Q: What does DFT-LDA give for tetragonal CdCuAgSiTe4 (I-4, #82) (under biaxial strain of +2% in the (110) plane) (remark: doubtful: the gap is so narrow that the bands may be crossed or inverted)?
A: The calculated energy gap is 0.10 eV.

Q: What does r²SCAN+rVV10+SOC give for monoclinic Ca2AgBr5 (C2/c, #15)?
A: The calculated energy gap is 2.70 eV.

Q: What does HSE06 hybrid DFT give for rhombohedral KF3 (R-3m, #166)?
A: The formation energy per atom is -1.34 eV atom⁻¹.

Q: What does PET-OMAD-S (machine-learned potential) give for tetragonal Mo2NbZrGe2 (P4mm, #99)?
A: The average volume per atom is 16.6 A^3/atom.

Q: What does MACE-MPA-0 (machine-learned potential) give for orthorhombic In4AuNiCa2 (Amm2, #38) (remark: without LO-TO splitting)?
A: The highest optical phonon frequency at Γ is 161 cm⁻¹.

Q: What does r2SCAN meta-GGA give for triclinic Pt10SiGe (P-1, #2) (remark: doubtful: the cells may differ in a second way, such as a distortion that only some of them made, so their differences needn't come from the stated change)?
A: The ρ_calc is 18.41 g/cm³, the ⟨dNN⟩ is 2.447 Å, the average distance from Ge to its 12 nearest neighbors is 2.857 Å and the average distance from Si to its 12 nearest neighbors is 2.797 Å.

Task: estimate the PET-OMAD-S (machine-learned potential) result for tetragonal Hg2CdMgS4 (I-42m, #121).
Answer: elastic constant C44 24.75 GPa, Poisson's ratio νH in the Hill approximation 0.370, longitudinal sound velocity vl (polycrystalline) 3.763 km/s, polycrystalline transverse sound velocity 1.707 km/s and θD from elastic constants 197.6 K

Task: estimate the rev-vdW-DF2 result for tetragonal FeCeGe3 (I4mm, #107) (uniaxial strain ε = +2% along [001]) (remark: doubtful: the average over energy may be far from the value at the Fermi level itself, and can even change the other way).
Answer: electronic density of states near the Fermi level (within about 0.2 eV) 1.710 states/eV per atom

Q: What does DFT (PBEsol) give for tetragonal Zn2Pd3Ti (P4/mmm, #123) (remark: without LO-TO splitting)?
A: The highest optical phonon frequency at Γ is 258 cm⁻¹.

Task: estimate the DFT (PBEsol) result for rhombohedral Sn2PAs (R3m, #160).
Answer: average volume per atom 31.2 A^3/atom

Task: estimate the revTPSS result for rhombohedral AuCa2O2Br (R-3m, #166).
Answer: calculated energy gap 2.92 eV

Q: What does r2SCAN meta-GGA give for trigonal Cd3BeS3Se (P3m1, #156) (at a pressure of 1 GPa)?
A: The unit-cell edge length a is 3.973 Å, the cell parameter along the c axis is 13.46 Å, the ρ_calc is 4.706 g/cm³, the ⟨dNN⟩ is 2.403 Å and the mean bond length between the Be site and its 4 nearest neighbours is 2.321 Å.

Task: estimate the r2SCAN meta-GGA result for IrNiGe (P4/nmm).
Answer: formation energy per atom -0.14 eV atom⁻¹

Task: estimate the DFT (PBEsol) result for trigonal Al3CoRu2 (P-3m1, #164).
Answer: room-temperature resistivity 10.1 μΩ·cm

Experimentally, NiSc (Pm-3m) has a volume of 15.94 Å³/atom (diffraction).
Q: What does DFT-LDA give for NiSc (Pm-3m)?
A: The average volume per atom is 14.6 A^3/atom.

Task: estimate the r2SCAN meta-GGA result for tetragonal WOCl4 (I4, #79).
Answer: calculated smallest valence-to-conduction band gap at the same k-point 2.269 eV

Task: estimate the HISS result for β-Co2P2O7 (remark: without LO-TO splitting).
Answer: highest optical phonon frequency at Γ 1206 cm⁻¹

Task: estimate the PET-OMat-S (machine-learned potential) result for Mg2AgZn3 (R-3m).
Answer: average volume per atom 17.3 A^3/atom

Experimentally, In0.25Ga0.75N (alloy, wurtzite, P63mc) has a band gap of 2.71 eV (film, spectroscopic ellipsometry).
Q: What does r2SCAN meta-GGA give for tetragonal Ga3InN4 (P-4m2, #115)?
A: The calculated energy gap is 1.23 eV.

Q: What does DFT-LDA give for tetragonal Ru3Ti2Zr (P4/mmm, #123) (remark: doubtful: it includes the strain energy of another functional's geometry)?
A: The formation energy per atom is -0.66 eV atom⁻¹.

Task: estimate the DFT (PBEsol) result for rhombohedral PbCaAgLiBr6 (R3, #146).
Answer: calculated energy gap 3.13 eV

Q: What does r2SCAN meta-GGA give for rocksaline MoMgN2 (uniaxial strain ε = -2% along [0001])?
A: The average transverse strain is 0.261 %.

Q: What does DFT (PBEsol) give for rhombohedral SrBa4Te5 (R-3m, #166) (remark: without LO-TO splitting)?
A: The highest optical phonon frequency at Γ is 144 cm⁻¹.

Task: estimate the r2SCAN meta-GGA result for Na4SrP2 (R-3m).
Answer: average volume per atom 23.8 A^3/atom

Q: What does revTPSS give for hexagonal Al3Cu3Ir2 (P-62m, #189)?
A: The calculated energy gap is 0.00 eV.

Q: What does DFT (PBEsol) give for rhombohedral GaIn6PAs6 (R3m, #160)?
A: The average volume per atom is 27.0 A^3/atom.

Q: What does DFT (PBEsol) give for trigonal Bi2CuNi (P-3m1, #164) (remark: without LO-TO splitting)?
A: The highest optical phonon frequency at Γ is 204 cm⁻¹.

Task: estimate the DD-r²SCANH result for hexagonal IrKS2 (P63/mmc, #194).
Answer: calculated energy gap 2.18 eV

Task: estimate the DFT (PBEsol) result for tetragonal AuCl (I41/amd, #141).
Answer: calculated smallest valence-to-conduction band gap at the same k-point 1.438 eV

Task: estimate the r2SCAN meta-GGA result for trigonal In2TiZr3C2 (P3m1, #156).
Answer: electronic density of states near the Fermi level (within about 0.2 eV) 0.271 states/eV per atom

Q: What does B3LYP give for CsRbAuSb (P21/m)?
A: The calculated energy gap is 1.93 eV.

Q: What does r²SCAN-L give for Nb5Cr (Cmmm) (-3.6% biaxial strain in the (010) plane)?
A: The calculated energy gap is 0.00 eV.